First-principles data

SevenNet-0 (machine-learned potential) predicts that Sr3HfSn2O9 (space group Cmmm) has an enthalpy of formation of -2.6 eV/atom.
rVV10 predicts that TaC (space group P3m1) has a theoretical density of 12.54 g/cm³, a mean nearest-neighbour distance of 2.008 Å, a lattice parameter a of 3.049 Å, a cell length c of 9.521 Å and an average first-shell bond length around the Ta site of 2.131 Å. When TaC (NaCl type, Fm-3m) is measured, the density is 14.5 g/cm³ (X-ray density).
GGA-PBE predicts that trigonal Hg1 Pb1 Se2 (space group P3m1) has a frequency of the lowest Γ-point optical mode (negative values denote imaginary frequencies) of 15.18 cm-1.
SevenNet-0 (machine-learned potential) predicts that rhombohedral Pb1 Si1 Sn2 (space group R3m) (remark: doubtful: it relaxed to a cell whose proportions differ from the given one's by over 8%) has an elastic constant C<sub>44</sub> of 7.97 GPa, a Voigt-Reuss-Hill Poisson ratio ν<sub>VRH</sub> of 0.413, a longitudinal wave speed c<sub>L</sub> in a polycrystal of 2.850 km s⁻¹, a shear sound speed (polycrystalline) of 1.096 km s⁻¹ and a Debye temperature Θ<sub>D</sub> from the average sound velocity of 115.1 K.
GGA-PBEsol gives orthorhombic In1 Lu1 V1 (space group Fmm2) a lattice parameter a of 4.814 Å, a b of 4.831 Å, a cell length c of 10.63 Å, a theoretical density of 9.155 g/cm³, a mean nearest-neighbour distance of 2.891 Å and a minimum first-shell distance around Lu of 2.959 Å.
MACE-MPA-0+D3(BJ) (machine-learned potential) gives trigonal C6 Si5 Sn1 (space group P3m1) (remark: without LO-TO splitting) an ω<sub>max</sub>(Γ) of 863 cm-1.
GGA-PBE predicts that monoclinic Mo1 S5 Se1 W2 (space group Cm) (-2% strain applied along the [010] axis) (remark: doubtful) has an electron effective mass of 0.54 m_e.
CHGNet 0.3.0 (machine-learned potential) gives tetragonal S1 Se1 Sn3 Te1 (space group I4mm) (biaxially strained by +2% in the (100) plane, cell otherwise fixed) a strain energy of 3.919 meV per atom and an average of the two in-plane principal stresses (tension taken as positive) of 0.994 GPa.
PBE0@PBE predicts that monoclinic yttria (space group P2<sub>1</sub>/m) has a calculated band gap of 5.3 eV. In experiments on Y2O3 (Ia-3), the band gap is 5.6 eV (approximate).
PET-MAD-S 1.6+D3(BJ) (machine-learned potential) gives tetragonal Pb1 Se4 Si1 Zn1 (space group I-4) an enthalpy of formation of -0.5 eV/atom.
GGA-PBE gives tetragonal Cd1 Co1 Te2 (space group P-4m2) a maximum local spin moment of 1.908 μB and a m<sub>h</sub>* (harmonic average over directions) of 0.635 m_e.
GGA-PBE gives trigonal As2 Ga3 In1 Sb2 (space group P3m1) (ε<sub>biax</sub> = +1.6% in the (0001) plane) a mean atomic volume of 29 A^3/atom.
LDA predicts that hexagonal boron phosphide (space group P-6m2) has a mean atomic volume of 16 A^3/atom. Experimentally, BP (F-43m) has a volume of 11.77 Å³/atom (diffraction).
LDA predicts that monoclinic ordered Ge<sub>2.5</sub>Si<sub>1.5</sub>C (space group Cm) has a density of states within about 0.2 eV of the Fermi energy of 0.061 states/eV per atom.
MACE-MPA-0 (machine-learned potential) gives CoPt3Ge4 (space group Pm) an enthalpy of formation of -0.4 eV/atom.
SevenNet-0 (machine-learned potential) gives orthorhombic Ga1 O4 Sc1 Zn1 (space group Imma) a mean atomic volume of 12 A^3/atom.